PBEsol run on Cu₆Zn [R-3m, no. 166], +3% biaxial strain in the (0001) plane finished: V/N = 12 A^3/atom
PBEsol run on TiWSi4 [F222] finished: V/N = 14 A^3/atom
PBE run on Pt₂Si [P6₃/mmc, no. 194] finished: V/N = 15 A^3/atom [experiment: Pt2Si (I4/mmm): volume 15.49 Å³/atom (diffraction)]
PBE+U run on Lu₃Eu₂Si₃ [P6₃/mcm, no. 193] finished: V/N = 26 A^3/atom
optB88-vdW run on AgSbTi₂O₆ [R3, no. 146] finished: V/N = 13 A^3/atom
PBE+U run on Ba₃VRhO₆ [C2/c, no. 15] finished: V/N = 15 A^3/atom
r²SCAN run on LiTaTeO₆ [Imma, no. 74] finished: V/N = 15 A^3/atom
PET-OMAD-S (machine-learned potential) run on TaNb2C3 [I4/mmm] finished: V/N = 11 A^3/atom